{"compound": "HfGeO4", "space_group": "Cmmm", "method": "PET-OMAD-S (machine-learned potential)", "volume [Å³/atom]": 10.9, "expt.": "HfGeO4 (I41/a): volume = 10.34 Å³/atom (diffraction)"}